r²SCAN run on W2NiBe2Si (space group Cmcm) finished: mean atomic volume = 11.2 Å³/atom
r²SCAN run on CsSnH3 (space group R3m) finished: mean atomic volume = 22.9 Å³/atom
r2SCAN+rVV10 run on InSb2Se4Br (space group C2/m) finished: mean atomic volume = 27.7 Å³/atom [expt.: volume = 27.35 Å³/atom (293 K, diffraction)]
r2SCAN+rVV10 run on BaCaTe2 (space group P4/nmm) finished: mean atomic volume = 38.0 Å³/atom
r2SCAN+rVV10 run on Na4TlI3Br2 (space group C2/m) finished: mean atomic volume = 32.4 Å³/atom
r²SCAN run on LaY3O6 (space group R-3m) finished: mean atomic volume = 15.4 Å³/atom
r2SCAN+rVV10 run on Ga2GeO5 (space group Pnnm) finished: mean atomic volume = 12.2 Å³/atom
r²SCAN run on GdMg8Ag (space group P21/m) finished: mean atomic volume = 22.9 Å³/atom
r²SCAN run on Na2Ag2F9 (space group C2) finished: mean atomic volume = 14.2 Å³/atom
r2SCAN+rVV10 run on Li2MnF5 (space group P-1) finished: mean atomic volume = 10.9 Å³/atom [expt.: Li2MnF5 (C2/c): volume = 10.62 Å³/atom (diffraction)]
r2SCAN+rVV10 run on K2Cu2ThS4 (space group C2/m) finished: mean atomic volume = 22.7 Å³/atom
r²SCAN run on Ba2CuO3 (space group Immm) finished: mean atomic volume = 17.0 Å³/atom
r²SCAN run on LiHf2Zr3Ga3 (space group P63/mcm) finished: mean atomic volume = 19.1 Å³/atom
r²SCAN run on Na6O(SO4)2 (space group Fm-3m) finished: mean atomic volume = 13.1 Å³/atom
r2SCAN+rVV10 run on La2MgSi2 (space group P4/mbm) finished: mean atomic volume = 25.3 Å³/atom
r²SCAN run on TaNbN2 (space group Imm2) finished: mean atomic volume = 10.8 Å³/atom
r2SCAN+D4 run on Hg5O4Cl2 (space group P-1) finished: mean atomic volume = 19.5 Å³/atom [expt.: Hg5O4Cl2 (Ibam): volume = 18.88 Å³/atom (diffraction)]
r2SCAN+D3 run on Cd(OH)2·H2O (space group Cmc21) finished: mean atomic volume = 8.7 Å³/atom
GGA-PBE run on AlBO3 (space group C2/c) finished: mean atomic volume = 7.7 Å³/atom [expt.: AlBO3 (R-3c): volume = 7.91 Å³/atom (diffraction)]
rev-vdW-DF2 run on GaTe2Se4Cl3 (space group Cm) finished: mean atomic volume = 36.7 Å³/atom
r2SCAN+U run on CoF2 (space group C2/m) finished: mean atomic volume = 11.0 Å³/atom [expt.: CoF2 (P42/mnm): volume = 11.68 Å³/atom (293 K, diffraction)]
r2SCAN+rVV10 run on Mg(SO3F)2·2H2O (space group P21/c) finished: mean atomic volume = 11.2 Å³/atom
r²SCAN run on BaSr3Ag (space group Amm2) finished: mean atomic volume = 49.5 Å³/atom
r²SCAN run on Ge3VO8 (space group Pmmm) finished: mean atomic volume = 9.4 Å³/atom
r2SCAN+rVV10 run on CsZn4P3 (space group P4/mmm) finished: mean atomic volume = 21.0 Å³/atom [expt.: volume = 21.56 Å³/atom (200 K, diffraction)]
r²SCAN run on Ba(OH)Cl·H2O (space group P21/m) finished: mean atomic volume = 14.4 Å³/atom
r²SCAN run on Cs5Rb2Ni2F11 (space group I4/mmm) finished: mean atomic volume = 20.2 Å³/atom
r2SCAN+rVV10 run on Ti4Ta5C8Cl2 (space group P3m1) finished: mean atomic volume = 12.1 Å³/atom
GGA-PBEsol run on Lu2CTe (space group R-3m) finished: mean atomic volume = 19.9 Å³/atom
GGA-PBE run on Mo3Al8 (space group C2/m) finished: mean atomic volume = 15.2 Å³/atom
r2SCAN+rVV10 run on CaHgI3 (space group P-31m) finished: mean atomic volume = 39.9 Å³/atom
r²SCAN run on MgMn6Sn6 (space group P6/mmm) finished: mean atomic volume = 19.5 Å³/atom